Calculated properties

| Formula | Symmetry | Case | expt. | Theory | Remark | Result |
|---|---|---|---|---|---|---|
| monoclinic CuAgGa2Br8 | C2, No. 5 | - | - | DFT (r2SCAN) | - | mean atomic volume 32 A^3/atom |
| orthorhombic BaTeI | Immm, No. 71 | - | - | DFT (r2SCAN) | - | unit-cell parameter a 4.909 Å; b 6.710 Å; cell length c 16.30 Å; density ρ 4.847 g/cc; mean NN distance 3.275 Å |
| Rb2AuH5 | I4mm | on the lattice of Cs2AuH5 | - | DFT (r2SCAN) | - | mean NN distance 2.054 Å; ⟨d⟩ from the Rb site to its 10 NNs 3.262 Å |
| trigonal CsCdTlCl6 | P312, No. 149 | (0001) biaxial strain, ε = +1.5% | - | DFT (r2SCAN) | without LO-TO splitting | highest Γ-point phonon frequency 245 cm^-1 |
| AgInSe2 | R-3m | +0.75% uniaxial strain along [1-100] | unstrained AgInSe2 (I-42d): band gap 1.2 eV (powder, optical band gap) | HSEsol | doubtful | calculated minimum vertical band gap 0.635 eV |
| orthorhombic Sr2Al3Ge | Pmm2, No. 25 | - | - | r2SCAN+D3(BJ) | - | mean atomic volume 26 A^3/atom |
| Na2MgHgF6 | R3 | - | - | DFT (PBEsol) | - | mean atomic volume 13 A^3/atom |
| rhombohedral Bi2SbS | R-3m, No. 166 | - | - | DFT (PBEsol) | without LO-TO splitting | highest Γ-point phonon frequency 166 cm^-1 |
| tetragonal SiC (silicon carbide) | P42/mnm, No. 136 | - | SiC (R3m): volume 10.35 Å³/atom (diffraction) | DFT (PBEsol) | - | mean atomic volume 11 A^3/atom |
| monoclinic Mg6S5Se | C2/m, No. 12 | - | - | DFT (PBEsol) | - | softest optical mode frequency at q = 0 (negative if unstable) 127.7 cm^-1; ⟨ε_∞⟩ 5.715; lattice thermal conductivity (κ_xx + κ_yy + κ_zz)/3 at room temperature 6.294 W/(m·K); average lattice thermal conductivity of the isotopically pure crystal at room temperature 6.415 W/(m·K); n_∞ (orientational average) 2.390 |
| orthorhombic Si5C3 | Amm2, No. 38 | P = 12 GPa | - | MACE-MPA-0 (machine-learned potential) | - | mean atomic volume 11 A^3/atom |
| tetragonal WCo3AlCu | I4/mmm, No. 139 | - | - | HSE12s | doubtful: the cell isn't fully relaxed | calculated energy gap 0.0 eV |